{"formula": "ReCrO6", "sg": "P4mm", "xc": "GGA-PBEsol", "V/N [A^3/atom]": 12.7}
{"formula": "Ge2SSe", "sg": "Pmm2", "xc": "GGA-PBEsol", "V/N [A^3/atom]": 20.7}
{"formula": "ordered WS0.25Se1.75", "sg": "P3m1", "case": "+3.6% uniaxial strain parallel to [1-100]", "xc": "PBE+D3(BJ)", "V/N [A^3/atom]": 20.0}
{"formula": "ordered Mg0.5Zn0.5SnO3", "sg": "R3", "xc": "PET-OMat-S (machine-learned potential)", "V/N [A^3/atom]": 11.8}
{"formula": "B1 ScSb", "xc": "optB88-vdW", "V/N [A^3/atom]": 25.4, "experiment": "volume 24.87 Å³/atom (diffraction)"}
{"formula": "chalcopyrite GaCuSe2", "sg": "I-42d", "case": "at p = 2 GPa", "xc": "WC", "V/N [A^3/atom]": 21.2, "experiment": "GaCuSe2 (I-42d) at ambient pressure: volume 21.76 Å³/atom (293 K, diffraction)"}
{"formula": "GaAl2", "sg": "Immm", "xc": "GGA-PBE", "V/N [A^3/atom]": 17.1}
{"formula": "Mo3P", "sg": "I-42m", "case": "-0.8% uniaxial strain parallel to [100]", "xc": "GGA-PBEsol", "V/N [A^3/atom]": 14.2, "experiment": "unstrained Mo3P (I-42m): volume 14.46 Å³/atom (173 K, diffraction)"}
{"formula": "NbTaY3La3O14", "sg": "P1", "xc": "SevenNet-0 (machine-learned potential)", "V/N [A^3/atom]": 14.4}
{"formula": "In2NAs", "sg": "P3m1", "case": "ε_biax = -0.5% in the (10-10) plane", "xc": "PET-OMAD-S (machine-learned potential)", "V/N [A^3/atom]": 21.3}
{"formula": "Al4CuRu", "sg": "P4/mmm", "case": "ε_biax = +1.5% in the (110) plane", "xc": "GGA-PBEsol", "V/N [A^3/atom]": 16.6}
{"formula": "ordered Ge0.75Si0.25O2", "sg": "R-3", "case": "+0.8% uniaxial strain parallel to [1-100]", "xc": "GGA-PBEsol", "V/N [A^3/atom]": 8.4}
{"formula": "Ni2Se3O8", "sg": "C2/c", "xc": "PBE+U", "V/N [A^3/atom]": 14.5}
{"formula": "RuNi2Sn", "sg": "Fm-3m", "xc": "GGA-PBE", "V/N [A^3/atom]": 13.8}
{"formula": "Ta", "sg": "Im-3m", "xc": "GGA-PBEsol", "V/N [A^3/atom]": 17.7, "experiment": "volume 18.01 Å³/atom (diffraction)"}
{"formula": "B8N7Sb", "sg": "Fmm2", "xc": "rev-vdW-DF2", "V/N [A^3/atom]": 10.5}
{"formula": "ordered Sc0.5In0.5N", "sg": "R-3m", "xc": "GGA-PBEsol", "V/N [A^3/atom]": 11.8}
{"formula": "Sr3V2O8", "sg": "R-3m", "xc": "WC", "V/N [A^3/atom]": 13.9, "experiment": "volume 14.10 Å³/atom (diffraction)"}
{"formula": "Ru", "sg": "Fm-3m", "xc": "GGA-PBE", "V/N [A^3/atom]": 13.8, "experiment": "Ru (P63/mmc): volume 13.57 Å³/atom (diffraction)"}
{"formula": "V5B2Si", "sg": "I4/mcm", "xc": "GGA-PBEsol", "V/N [A^3/atom]": 10.9, "experiment": "volume 11.38 Å³/atom (diffraction)"}
{"formula": "ordered CaHf0.5Zr0.5O3", "sg": "P4/mmm", "xc": "SevenNet-0 (machine-learned potential)", "V/N [A^3/atom]": 14.1}
{"formula": "CdGeNAs", "sg": "P3m1", "case": "at 2 GPa", "xc": "SevenNet-0 (machine-learned potential)", "V/N [A^3/atom]": 19.1}
{"formula": "ordered W0.75Mo0.25O3", "sg": "I4mm", "case": "at p = 3 GPa", "xc": "MACE-MPA-0 (machine-learned potential)", "V/N [A^3/atom]": 14.2}
{"formula": "AlCl3", "sg": "C2/m", "case": "ε_biax = +1.2% in the (001) plane", "xc": "PBE+D3", "V/N [A^3/atom]": 23.1, "experiment": "unstrained AlCl3 (C2/m): volume 22.09 Å³/atom (diffraction)"}
{"formula": "ordered Zr2AlSb0.5P0.5", "sg": "Pm", "case": "ε_biax = -1.5% in the (001) plane", "xc": "MACE-MPA-0 (machine-learned potential)", "V/N [A^3/atom]": 19.1}
{"formula": "hcp Cu", "case": "+3% uniaxial strain parallel to [11-20]", "xc": "MACE-MPA-0 (machine-learned potential)", "V/N [A^3/atom]": 12.1, "experiment": "unstrained Cu (Fm-3m): volume 11.81 Å³/atom (diffraction)"}
{"formula": "BiSeCl", "sg": "Pnma", "xc": "GGA-PBE", "V/N [A^3/atom]": 29.2}
{"formula": "LiAlSn2O6", "sg": "R3", "case": "+1.2% biaxial strain in the (0001) plane", "xc": "GGA-PBEsol", "V/N [A^3/atom]": 10.8}
{"formula": "SnZnN2", "sg": "Pmn21", "xc": "LAK", "V/N [A^3/atom]": 14.1}
{"formula": "RuNi", "sg": "R-3m", "xc": "PET-OMat-S (machine-learned potential)", "V/N [A^3/atom]": 12.5}
{"formula": "ordered Ba0.5Sr0.5HfO3", "sg": "P4/mmm", "case": "+2% uniaxial strain parallel to [010]", "xc": "GGA-PBE", "V/N [A^3/atom]": 14.6}
{"formula": "GeGa2S4", "sg": "I-4m2", "xc": "GGA-PBE", "V/N [A^3/atom]": 19.4}